C₁₈H₁₀I₂N₂ in P2₁/c / rVV10 / bulk modulus K 15 GPa
La₃Li₃Bi₄ in I-43d / HSE06 / computed lowest direct bandgap 0.575 eV
Ta₄Rh in I4/m, +3% isotropic strain within the (001) plane / r²SCAN / computed energy gap 0.00 eV
CsRb₃Na₂Li₂Te₄ in Fmm2 / r²SCAN / computed energy gap 2.69 eV
BaMnAl₆ in P4/mmm / HSE06 (remark: doubtful: it relaxed to a cell whose proportions differ from the given one's by over 8%; without LO-TO splitting) / ω_max(Γ) 349 cm^-1
Ta₂WGe₂ in P4/mbm, +1.5% isotropic strain within the (001) plane / r²SCAN / cell volume per atom 16.3 Å³ per atom
Ba2IrO4 in I4/mmm, -1% biaxial strain in the (001) plane / r2SCAN+SOC / average DOS within approximately ±0.2 eV of the Fermi level 0.419 states/eV per atom / elastic strain energy 2.899 meV atom⁻¹ / average in-plane stress (tensile positive) -3.144 GPa
MnIr₃O₈ in R-3m / rev-vdW-DF2 / cell length a 6.169 angstrom / cell parameter along the c axis 12.80 angstrom / density 8.970 g/cm^3 / average distance from each atom to its closest neighbor 1.978 angstrom / distance from iridium to the closest atom in its first coordination shell 2.006 angstrom / distance from Ir to its farthest first-shell neighbor 2.026 angstrom
nickelous oxide in R-3m, under uniaxial strain of +1.5% in the [1-100] direction / PBEsol+U / cell volume per atom 8.7 Å³ per atom [measured: unstrained NiO (Fm-3m): volume 9.08 Å³/atom (diffraction)]
MnFeZn4 in Immm, +1.12% shear strain between [100] and [001] / PBEsol / average distance from each atom to its closest neighbor 2.461 angstrom / distance from zinc to the closest atom in its first coordination shell 2.381 angstrom / distance from Zn to its farthest first-shell neighbor 2.734 angstrom
iron disilicide in Cmce, -3% isotropic strain within the (100) plane / HSE06 / distance from Si to its farthest first-shell neighbor 2.563 angstrom / out-of-plane strain ε⊥ for the (100) orientation 1.649 %
Cd₄HgSe₂Te₃ in R3m, under uniaxial strain of +2.4% in the [11-20] direction / r²SCAN / elastic strain energy 2.198 meV atom⁻¹ / uniaxial stress σ (positive in tension) 0.948 GPa